Simulation summary

crystal & symmetry & system & experiment & functional & remark & VBM depth below vacuum [eV] \\
\hline
HgP2 & P43212 & (001) surface, 9.8 Å film & - & DFT-LDA & - & 4.86 \\
Cs$_2$HOCl & - & film with its surfaces parallel to the (010) planes, thickness: approx. 9 Å, indexing: ordered cell, substitution: Tl for outermost Cs & - & DFT-LDA & - & 4.80 \\
GaB$_2$P$_2$Sb(11-20) surface & P3m1 & 7.2 Å thick layer & - & HSEsol & - & 5.31 \\
C$_3$NH$_5$Br & P-1 & nanosheet, 1-layer & - & HSE06+D3 & - & 7.63 \\
yttrium bismuth oxide YBiO$_3$ & R-3 & (0001) surface, 9.8 Å thick layer & - & hybrid DFT (HSE06) & - & 6.90 \\
sodium yttrium thallium chloride NaYTl$_2$Cl$_6$ & R-3 & (11-20) surface, 11.3 Å thick layer & - & hybrid DFT (HSE06) & - & 7.54 \\
AgInSe$_2$ (silver indium diselenide) & - & film with its surfaces parallel to the (11-20) planes, thickness: approx. 9 Å, indexing: ordered cell, substitution: S for outermost Se & - & HISS & - & 6.37 \\
AlVO$_4$ (aluminium vanadate) & Cmcm & (110) surface, 13.6 Å thick layer & - & WC & - & 7.77 \\
InAl$_3$N$_2$As$_2$(11-20) surface & P3m1 & 3.6 Å thick layer & - & HSE12s & doubtful: this k-mesh is coarse for a metal & 6.06 \\
ordered InSe$_{0.5}$S$_{0.5}$(110) surface & Pmn2$_1$ & 7.6 Å thick layer & - & DFT (r2SCAN) & - & 5.80 \\
K1 Mn1 O4 & - & film with its surfaces parallel to the (001) planes, about 11 Å thick, with sulfur in place of the outermost oxygen & - & PBEsol+U & - & 6.09 \\
palladium vanadium sulfide Pd$_3$V$_2$S$_8$ & - & nanosheet & - & vdW-DF3-opt2 & - & 7.03 \\
MnS$_2$O$_6$F$_2$ (manganese(II) fluorosulfate) & P-3 & nanosheet, layer count 3 & - & r2SCAN+D3(BJ) & - & 6.55 \\
PbZrO$_3$ (PZO) & P2$_1$/c & (010) surface, 11.1 Å thick layer & - & DFT (r2SCAN) & - & 5.21 \\
Ca1 H4 Pt1(110) surface & Immm, orthorhombic & 12.0 Å thick & - & DFT-LDA & - & 5.61 \\
scandium indium gallium nitride Sc$_2$In$_2$GaN$_5$ & Immm & (010) surface, 9.1 Å thick layer & - & DFT (PBEsol) & - & 4.26 \\
Ba$_2$MgSeO$_6$(110) surface & Fm-3m & 5.6 Å thick layer & - & DFT (r2SCAN) & - & 5.47 \\
ZrS2 & P21/m & (100) surface, 4.8 Å film & ZrS2 (P-3m1): ionisation energy 6.9 eV (single crystal, (001) face, photoemission threshold) & hybrid DFT (HSE06) & - & 6.52 \\
Ga$_3$N$_2$P(110) surface & Cmc2$_1$ & 10.2 Å thick layer & - & DFT-LDA & - & 5.96 \\
TlPS$_3$(110) surface & Immm & 5.1 Å thick layer & - & HISS & - & 6.67 \\
Al2 Ga1 In1 P2 Sb2(010) surface & Cm, monoclinic & 8.3 Å thick & - & HSE06@PBE & - & 4.98 \\
La2NBi & P4/nmm & (100) surface, 9.5 Å film & - & DFT (r2SCAN) & - & 3.05 \\
AlSCl & - & neutral aluminum vacancy (VAl) in a sheet, supercell of 36 atoms & - & hybrid DFT (HSE06) & doubtful & 8.85 \\
calcium mercury bromide Ca$_2$HgBr$_6$ & C2/m & nanosheet, layer count 2 & - & rVV10 & - & 7.22 \\
In3As2Sb & Cmc21 & (110) surface, 8.6 Å film & - & DFT (r2SCAN) & - & 5.17 \\
Mg2MnCl6 & - & neutral Mn-on-Mg antisite in a sheet, 27-atom cell & - & hybrid DFT (HSE06) & - & 7.96 \\
SrSn2Te3 & Pmc21 & (110) surface, 8.0 Å film & - & DFT (r2SCAN) & - & 4.57 \\
ordered NaCl$_{0.8}$Br$_{0.2}$(010) surface & C2/m & 6.0 Å thick layer & - & HISS & - & 7.22 \\
InGaPSb(100) surface & Pmm2 & 6.3 Å thick layer & - & DFT (r2SCAN) & - & 4.66 \\
calcium copper antimonide CaCuSb & P6$_3$/mmc & (11-20) surface, 4.4 Å thick layer & - & DFT (r2SCAN) & - & 4.27 \\
CdZn2Te3 & Cmc21 & (100) surface, 13.1 Å film & - & DFT-LDA & - & 5.54 \\
GaAl3BAs5 & Imm2 & (100) surface, 3.9 Å film & - & hybrid DFT (HSE06) & - & 5.70 \\